Computed values

r2SCAN meta-GGA predicts that La2RhPt3Ga4 in P-4m2 has a bulk elastic modulus of 130 GPa.
r2SCAN meta-GGA gives monoclinic Y5Al in No. 12 a bulk elastic modulus of 45 GPa.
r2SCAN meta-GGA predicts that cubic uranium dodecaboride in No. 225 has a bulk elastic modulus of 234 GPa. In the lab, UB12 (Fm-3m) shows a bulk modulus of 249 GPa.
r2SCAN meta-GGA predicts that tetragonal SrNbO3 in No. 127 has a bulk elastic modulus of 179 GPa.
r2SCAN meta-GGA predicts that tetragonal Y2TiTaSi2 in No. 115 has a bulk elastic modulus of 102 GPa.
r2SCAN meta-GGA predicts that tetragonal Y2Rh2Ag in No. 127 has a bulk elastic modulus of 106 GPa.
r2SCAN meta-GGA predicts that BaUO2(PO4)F in P21/c has a bulk elastic modulus of 59 GPa.
r2SCAN meta-GGA gives monoclinic Mg8Rh2Ga in No. 12 a bulk elastic modulus of 61 GPa.
r2SCAN meta-GGA predicts that trigonal Sc2Mg3Ag4 in No. 164 has a bulk elastic modulus of 72 GPa.
r2SCAN meta-GGA gives triclinic calcium carbonate in No. 2 a bulk elastic modulus of 64 GPa. Measurements on CaCO3 (calcite, R-3c) find a bulk modulus of 70.2 GPa (isotropic polycrystalline average).
r2SCAN meta-GGA predicts that orthorhombic Gd3GaO6 in No. 36 has a bulk elastic modulus of 145 GPa.
r2SCAN+U gives monoclinic Sr2VWO6 in No. 12 a bulk elastic modulus of 173 GPa.